Simulation summary

Within PBEsol, the neutral point defect V_O in AlO3Sc [R3c] (40-atom cell) is found to have a calculated widest gap near the Fermi level of 2.567 eV and a calculated gap between filled and empty levels of 1.870 eV.
Within LDA, a (110)-oriented surface of FeNi2Pt [Pmmm] (4.2 Å film) is found to have a density of states within about 0.2 eV of the Fermi level of 1.091 states/eV per atom, a spin polarisation near the Fermi level of -58.52 % and a largest spin moment on one atom of 3.012 μB.
Within r2SCAN, AlGa2In3N6 [Cm] (remark: doubtful: it includes the strain energy of another functional's geometry) is found to have an energy of mixing from InGaN2 and InAlN2 in the Cm structure of -1.781 meV/atom.
Within PBE, the neutral point defect V_Re (site 1 of 2) in C14 Laves phase Re2Zr (36-atom cell) is found to have a density of states within about 0.4 eV of the Fermi level of 0.897 states/eV per atom.
BaK5Sb3Sr [I-4m2] was studied in PBE+D4, where its hole mass (harmonic mean over directions) equals 0.504 m_e, its highest zone-centre vibration of the computed cell equals 131.0 cm⁻¹ and its energy of mixing from K5Sr2Sb3 and K5Ba2Sb3 in the I4/mmm structure equals 4.717 meV/atom.
Within rVV10, the point defect Cl_S (site 1 of 4) in PtS4Te4Zr3 [Pm] (1 in 8) is found to have a substitution energy of -0.45 eV.
Within LDA, CaCo2O4 [Cmcm] is found to have a calculated band gap of 0.00 eV.
Within r2SCAN, the neutral point defect K_In in Ga2In2K [I4/mmm] (25-atom cell, from the pure elements) is found to have a formation energy of 1.16 eV.
Within PBE, the neutral point defect H_i in MgTe4Zn3 [P-43m] (32-atom cell) (remark: doubtful) is found to have a net spin moment of the cell of 0.498 μB and a largest spin moment on one atom of 0.122 μB.
Within PBE, the point defect As_O (next to 1 Al and 2 Nb) in AlNbO4 [Cmmm] (1 in 16) (remark: doubtful: it includes the strain energy of another functional's geometry) is found to have a substitution energy of 7.75 eV.
Within PBEsol, the point defect Al_Zn in Mg3S4Zn [P-6m2] (1 in 4) is found to have a lattice constant a of 4.249 Å, a lattice constant c of 10.50 Å, a mean distance from the doped site to its 5 nearest neighbours of 2.443 Å and a change in volume per atom of 0.689 %.
Sb4Se3Te3 [Pm] was studied in PBE+D3(BJ), where its volume equals 29.5 Å³ per atom.
α-Ga2O3 [R-3c] was studied in SCAN (remark: doubtful: it includes the strain energy of another functional's geometry), where its formation energy equals -2.09 eV per atom. In the lab, Ga2O3 (C2/m) shows a formation enthalpy of -1080 kJ/mol, or -2.24 eV/atom (298 K).
Within HSE06, InN6Sc5 [P2/m] is found to have a calculated widest gap near the Fermi level of 1.571 eV and a calculated gap between filled and empty levels of 1.571 eV.
The point defect Cl_N (next to 2 Hf and 4 Ti) in C2Hf3N2Ti [P4mm] (1 in 8) was studied in SevenNet-0 (machine-learned potential), where its substitution energy equals 2.20 eV.
Within PBE, O8ScTa2Y [P2] (remark: doubtful: it includes the strain energy of another functional's geometry) is found to have a formation energy of -3.21 eV per atom.
Within PBE, Al substituting for Sn (site 2 of 2) in Pd3Mg3Sn2 [Pmm2] (25% Al) is found to have a lattice constant a of 4.386 Å, a lattice constant b of 6.191 Å, a lattice constant c of 5.301 Å, a mean distance from the doped site to its 12 nearest neighbours of 2.879 Å and a change in volume per atom of -2.471 %.
PbS [P6_3mc] was studied in LAK (remark: doubtful: it includes the strain energy of another functional's geometry), where its formation energy equals -0.73 eV per atom. Experiment gives PbS (cubic, Fm-3m) a formation enthalpy of -98.3 kJ/mol (298 K).
Within HSE06@PBE, N substituting for O (site 2 of 3) in GeSi3O8 [C2/m] (6.25% N) is found to have a calculated gap between filled and empty levels of 2.927 eV, a net spin moment of the cell of 1 μB and a largest spin moment on one atom of 0.292 μB.
Within HSE06@PBE, a (001)-oriented surface of GaO3Y [C2/m] (6.0 Å film) is found to have a calculated band gap of 3.82 eV.
Within MACE-MPA-0 (machine-learned potential), AlLuO3 [R32] is found to have a volume of 11.1 Å³ per atom.
HgS3Zr [R-3c] was studied in MACE-MPA-0 (machine-learned potential), where its bulk modulus equals 73 GPa.
The (110) surface of ZrTiO4 [C2/m] (3.6 Å film) was studied in PBEsol, where its calculated smallest direct gap equals 3.804 eV. As measured, bulk ZrTiO4 (alloy, Pbcn) has a band gap of 3.65 eV (diffuse reflectance at room temperature).
Within LDA, a (100)-oriented surface of NbO5Ta [Pmn2_1] (7.6 Å film) is found to have an electron affinity of 4.42 eV.